crystal  space group  system  method  mean atomic volume [Å3/atom]  experiment
Ruddlesden-Popper Sr2TiO4  I4/mmm  -1% biaxial strain in the (001) plane  WC  13  unstrained Sr2TiO4 (I4/mmm): volume = 13.58 Å³/atom (diffraction)
GaBP2  R3m  -  PBEsol  16  -
zinc-blende BP  F-43m  -2% uniaxial strain along [111]  MACE-MPA-0 (machine-learned potential)  11  unstrained BP (F-43m): volume = 11.77 Å³/atom (diffraction)
rock-salt NaCl  -  -  PBEsol  22  volume = 22.19 Å³/atom (diffraction)
B2 ScRu  Pm-3m  -1% biaxial strain in the (001) plane  PBE  16  unstrained ScRu (Pm-3m): volume = 16.43 Å³/atom (diffraction)
Ge<sub>3</sub>C  P-4m2  -  AM05  17  -
rock-salt ZrN  -  at 7.5 GPa  RPBE  12  ZrN (Fm-3m) at ambient pressure: volume = 11.99 Å³/atom (diffraction)
zinc-blende ZnS  F-43m  at 7.5 GPa  Stillinger-Weber (force field)  19  ZnS (F-43m) at ambient pressure: volume = 20.51 Å³/atom (diffraction)
InAl2N3  P3m1  -1.5% biaxial strain in the (0001) plane  PBEsol  12  -
antifluorite K<sub>2</sub>Te  -  +1% biaxial strain in the (001) plane  PET-MAD-S 1.6 (machine-learned potential)  46  unstrained K2Te (Fm-3m): volume = 46.50 Å³/atom (diffraction)
Cu<sub>2</sub>O (copper oxide)  Pn-3m  at 8 GPa  SevenNet-l3i5 (machine-learned potential)  12  Cu2O (Pn-3m) at ambient pressure: volume = 12.97 Å³/atom (diffraction)
rock-salt ScP  Fm-3m  -  rev-vdW-DF2  19  volume = 18.74 Å³/atom (diffraction)
calcite CaCO3  R-3c  -  PBE  13  volume = 12.27 Å³/atom (diffraction)
wurtzite BeO  P6<sub>3</sub>mc  -1% biaxial strain in the (0001) plane  r2SCAN  7  unstrained BeO (P63mc): volume = 6.90 Å³/atom (diffraction)
Mg2ZnO3  P-3m1  -  SevenNet-l3i5 (machine-learned potential)  10  -
rock-salt TiC  Fm-3m  -  PBE  10  volume = 10.13 Å³/atom (diffraction)
orthorhombic FeS<sub>2</sub>  -  -  PBEsol  13  volume = 13.61 Å³/atom (diffraction)
ordered AlAs<sub>0.25</sub>P<sub>0.75</sub>  P-43m  -  GFN1-xTB (tight binding)  21  -
delta′-NbN  P63/mmc  -  r2SCAN  11  volume = 10.55 Å³/atom (diffraction)
rock-salt BaS  Fm-3m  -  PBEsol  32  volume = 32.58 Å³/atom (diffraction)
WMoCGe  P3m1  -  PBEsol  13  -
ordered Sc<sub>0.5</sub>In<sub>0.5</sub>N  I-42d  -  LDA  14  -
Al4NAs3  I-42m  -  PBEsol  19  -
GaYN<sub>2</sub> (gallium yttrium nitride)  P-4m2  -  PBEsol  14  -
ordered Ga<sub>0.5</sub>Al<sub>0.5</sub>Sb  P-4m2  -  PET-OMAD-S (machine-learned potential)  29  -
Sc<sub>2</sub>GaC<sub>2</sub> (scandium gallium carbide)  I4/mmm  -  r2SCAN  14  -
InGaAlP3  P3m1  +0.8% uniaxial strain along [0001]  r2SCAN+D3(BJ)  22  -
Ta-Co-Al compound TaCo<sub>2</sub>Al  P4/mmm  -  r2SCAN  13  -
cubic BAs  F-43m  +1.2% biaxial strain in the (001) plane  PBE+D3  14  unstrained BAs (F-43m): volume = 13.63 Å³/atom (diffraction)
NaCl-type LaS  -  -1.6% biaxial strain in the (001) plane  PET-OMat-S (machine-learned potential)  25  unstrained LaS (Fm-3m): volume = 25.08 Å³/atom (diffraction)
YNi<sub>2</sub>B<sub>2</sub>C  I4/mmm  -1% biaxial strain in the (001) plane  PBEsol  10  -
MgAl<sub>2</sub>O<sub>4</sub> spinel  Fd-3m  -4.5% biaxial strain in the (001) plane  rigid-ion Morse (force field)  9  unstrained MgAl2O4 (Fd-3m): volume = 9.87 Å³/atom (diffraction)